Computed values

At the PET-OMAD-S (machine-learned potential) level, 6H-SiC (P6₃mc) (initial structure: P63mc, variant 2) shows a V/N of 10.3 Å³/atom. Experiment gives it a volume of 10.36 Å³/atom (6-layer polytype, diffraction).

At the DFT-PBEsol level, ordered PbS₀.₄Se₀.₆ (C2/m) shows a V/N of 27.3 Å³/atom.

At the DFT-r2SCAN level, V₃O₇F (Cmmm) shows a net magnetization of 0.00 Bohr magnetons per atom.

At the DFT-PBEsol level, Pd₂Ag₇Cu₃Sn₄ (Pm) (under uniaxial strain of -3.6% in the [001] direction) shows a cell parameter a of 5.912 angstrom, a cell parameter along the b axis of 4.615 angstrom, a unit-cell edge length c of 9.732 angstrom, a density ρ of 10.21 g/cm^3, an average nearest-neighbor distance of 2.763 angstrom and a shortest Pd nearest-neighbour distance of 2.732 angstrom.

According to PET-OMat-S+D3(BJ) (machine-learned potential), Sc₅InN₆ (P4/mmm) has a softest optical mode frequency at q = 0 (negative if unstable) of 101.6 cm^-1.

According to SevenNet-0 (machine-learned potential), Sn₂TeO₅ (C2/c) has a V/N of 15.0 Å³/atom.

According to rev-vdW-DF2, H (P6₃/mmc) has a theoretical E_g^dir of 8.539 eV. In the lab, H2 (solid, P63/mmc) shows an optical gap of 10.9 eV (electronic excitation threshold at zero pressure).

According to DFT-PBEsol, GeNbCSn (Pmm2) has a DOS near E_F (about ±0.2 eV) of 0.544 states/eV per atom and a mean Fermi velocity ⟨v_F⟩ of 4.217 10⁵ m/s.

At the MACE-MPA-0 (machine-learned potential) level, PtNiGeSi (P2₁/m) (under uniaxial strain of +3% in the [100] direction) shows a V/N of 14.6 Å³/atom.

At the DFT-PBE level, ordered In₀.₂₅Ga₀.₇₅As₀.₅Sb₀.₅ (R3m) shows a cell parameter a of 4.315 angstrom, a unit-cell edge length c of 42.26 angstrom, a density ρ of 5.244 g/cm^3 and an average nearest-neighbor distance of 2.601 angstrom.

According to DFT-PBE, ordered Ge₁.₅Sn₁.₅N₄ (Pm) (under uniaxial strain of -2% in the [001] direction) has an elastic strain energy of 1.982 meV per atom and a uniaxial stress (tension positive) of -1.859 GPa.

According to DFT-PBEsol, Ba₂SrTi₃O₉ (P4mm) (under biaxial strain of +2.4% in the (001) plane, other dimensions fixed) has an average nearest-neighbor distance of 2.102 angstrom, a shortest O nearest-neighbour distance of 1.822 angstrom and a d_max from O to its first coordination shell of 2.021 angstrom.

According to PBE+D3(BJ), HfSSe (P6̄m2) (under 1 GPa pressure) has a theoretical bandgap energy of 0.00 eV.

According to DFT-PBEsol, CuAu-ordered GaP₀.₅As₀.₅ has a softest optical mode frequency at q = 0 (negative if unstable) of 85.13 cm^-1.

At the HSE06@PBE level, BaCdN₂C₂S₂Cl₂ (Pm) shows a theoretical bandgap energy of 3.60 eV.

According to DFT-PBE, CaHgGeSe₃ (P6̄) (remark: doubtful) has an effective mass of electrons of 1.54 m_0.

According to PBE0@PBE, ordered Ge₀.₂₅Si₀.₇₅O₂ (P3) (under biaxial strain of +2.4% in the (0001) plane, other dimensions fixed) has a theoretical E_g^dir of 7.356 eV.

At the PET-MAD-S 1.6 (machine-learned potential) level, ordered Ge₀.₂Si₀.₈C (R3m) shows a bulk modulus B_0 of 202 GPa.

According to revTPSS, ordered Hf₀.₂₅Zr₀.₂₅Ti₀.₅Si (Pm) (under biaxial strain of +3.6% in the (001) plane, other dimensions fixed) has a DOS near E_F (about ±0.2 eV) of 0.298 states/eV per atom.

According to DFT-PBE, CrNbF6 (I4/mmm) (+4.5% biaxial strain in the (001) plane, other dimensions held) has a net magnetization of 0.39 Bohr magnetons per atom.

At the DFT-PBE level, ordered In₀.₅Al₀.₅P₀.₅As₀.₅ (Pmm2) (under 1 GPa pressure) shows a d_max from In to its first coordination shell of 2.622 angstrom and a volume change of -1.506 %.

At the DFT-PBEsol level, hexagonal WO₃ (P6/mmm) (under uniaxial strain of -1.6% in the [0001] direction) shows a cell parameter a of 7.416 angstrom, a unit-cell edge length c of 3.747 angstrom, a density ρ of 6.471 g/cm^3, an average nearest-neighbor distance of 1.891 angstrom, a shortest W nearest-neighbour distance of 1.874 angstrom and a d_max from W to its first coordination shell of 1.909 angstrom. When unstrained WO3 (P21/c) is measured, the density is 7.16 g/cm³. When unstrained WO3 (P6/mmm) is measured, a = 7.298, c = 3.899 Å (powder, diffraction).

According to AM05, ordered Hf₀.₂₅Zr₀.₂₅Ti₀.₅O₂ (Cmm2) (under uniaxial strain of +0.5% in the [100] direction) has a harmonic mean of the directional hole effective masses of 2.294 m_0.

According to DFT-PBEsol, Zn₂As₂O₇ (C2/m) has a harmonic mean of the directional hole effective masses of 1.764 m_0.

According to DFT-r2SCAN, alpha-quartz SiO2 (P3221) (remark: doubtful: it includes the strain energy of another functional's geometry) has a structural energy difference relative to the Cc form of -7.07 meV per atom.

According to DFT-PBE, Sr₂RuSnO₆ (C2/m) (under uniaxial strain of +3% in the [001] direction) has a d_max from Sn to its first coordination shell of 2.118 angstrom and a mean transverse normal strain of -0.936 %.

At the rev-vdW-DF2 level, hcp Ti (under biaxial strain of -2.4% in the (101̄0) plane, other dimensions fixed) shows a DOS near E_F (about ±0.2 eV) of 1.014 states/eV per atom and a mean Fermi velocity ⟨v_F⟩ of 2.681 10⁵ m/s.

According to PET-OMat-S (machine-learned potential), ordered Mg₀.₂Zn₀.₈Se₀.₆Te₀.₄ (R3m) has a V/N of 26.7 Å³/atom.

According to DFT (LDA), Rb₂PtC₂ (P3̄m1) has a V/N of 24.7 Å³/atom. Experimentally, it has a volume of 26.08 Å³/atom (diffraction).

According to DFT-PBEsol, Mg₃PAs (Cmme) (under uniaxial strain of +1.2% in the [001] direction) has an elastic strain energy of 0.851 meV per atom and a uniaxial stress (tension positive) of 1.034 GPa.

At the DFT-PBEsol level, a sheet of InGaSSe (-1.5% biaxial strain in its plane) (remark: doubtful) shows an EA of 4.08 eV.

According to r2SCAN+rVV10, alpha-MoTe₂ has a cell parameter a of 3.546 angstrom, a unit-cell edge length c of 14.21 angstrom, a density ρ of 7.538 g/cm^3, an average nearest-neighbor distance of 2.724 angstrom, a shortest Mo nearest-neighbour distance of 2.724 angstrom and a d_max from Mo to its first coordination shell of 2.724 angstrom. In the lab, MoTe2 (P63/mmc) shows a = 3.52, c = 13.97 Å (hexagonal) and a density of 7.7 g/cm³.